Br2 Cs2 I4 Sn1 (I4/mmm) was studied in SevenNet-l3i5+D3(BJ) (machine-learned potential), where its C44 equals 6.22 GPa, its Poisson's ratio (Hill) equals 0.331, its polycrystalline longitudinal sound velocity equals 1.982 km s⁻¹, its transverse acoustic velocity vT in polycrystalline form equals 0.995 km s⁻¹ and its θD from elastic constants equals 96.33 K. C2 In1 V1 (R3m) was studied in PET-OMat-S (machine-learned potential), where its C44 equals 28.57 GPa, its Poisson's ratio (Hill) equals 0.360, its polycrystalline longitudinal sound velocity equals 5.795 km s⁻¹, its transverse acoustic velocity vT in polycrystalline form equals 2.707 km s⁻¹ and its θD from elastic constants equals 375.4 K. Within DFT (PBE), As2 S6 Zr1 (P4₂/m) is found to have a C44 of 3.91 GPa, a maximum phonon frequency at Γ (simulation cell) of 443.6 cm-1, a Poisson's ratio (Hill) of 0.287, a polycrystalline longitudinal sound velocity of 2.867 km s⁻¹, a transverse acoustic velocity vT in polycrystalline form of 1.567 km s⁻¹ and a θD from elastic constants of 169.0 K. Within DFT (PBE), In1 N3 Sc2 (I4/mmm) is found to have a C44 of 134.3 GPa. lithium aluminate (P4/mmm) was studied in DFT (PBEsol), where its C44 equals 188.6 GPa. Within SevenNet-l3i5+D3(BJ) (machine-learned potential), Hf2GeSiO8 (I-4) is found to have a C44 of 77.84 GPa, a maximum phonon frequency at Γ (simulation cell) of 828.7 cm-1, a Poisson's ratio (Hill) of 0.325, a polycrystalline longitudinal sound velocity of 6.684 km s⁻¹, a transverse acoustic velocity vT in polycrystalline form of 3.404 km s⁻¹ and a θD from elastic constants of 526.0 K. Within PET-OMat-S (machine-learned potential), Al3 As2 P1 (P3m1) is found to have a C44 of 36.78 GPa, a Poisson's ratio (Hill) of 0.257, an empirically predicted hardness HV of 6.289 GPa, a polycrystalline longitudinal sound velocity of 6.305 km s⁻¹, a transverse acoustic velocity vT in polycrystalline form of 3.606 km s⁻¹ and a θD from elastic constants of 421.8 K. Within SevenNet-0 (machine-learned potential), Cd3 S1 Se1 Te1 (P3m1) is found to have a C44 of 10.30 GPa and a Poisson's ratio (Hill) of 0.371. Within SevenNet-l3i5 (machine-learned potential), Mg4ZnO5 (R-3m) is found to have a C44 of 73.06 GPa. LuHf2Zr (P-6m2) was studied in MACE-MPA-0 (machine-learned potential), where its C44 equals 40.85 GPa, its Poisson's ratio (Hill) equals 0.279, its polycrystalline longitudinal sound velocity equals 3.524 km s⁻¹, its transverse acoustic velocity vT in polycrystalline form equals 1.951 km s⁻¹ and its θD from elastic constants equals 224.1 K. Within MACE-MPA-0 (machine-learned potential), Ge1 Mg1 O6 Sn1 Ti1 (R3) is found to have a C44 of 38.30 GPa, a maximum phonon frequency at Γ (simulation cell) of 711.0 cm-1, a Poisson's ratio (Hill) of 0.306, a polycrystalline longitudinal sound velocity of 6.052 km s⁻¹, a transverse acoustic velocity vT in polycrystalline form of 3.201 km s⁻¹ and a θD from elastic constants of 463.9 K. Within DFT (PBE), beta-tin nitride is found to have a C44 of 33.16 GPa, a Poisson's ratio (Hill) of 0.355, an empirically predicted hardness HV of 5.201 GPa, a polycrystalline longitudinal sound velocity of 5.184 km s⁻¹, a transverse acoustic velocity vT in polycrystalline form of 2.459 km s⁻¹ and a θD from elastic constants of 319.3 K. Experimentally, Sn3N4 (Fd-3m) has a Vickers hardness of 11 GPa (load 1 N).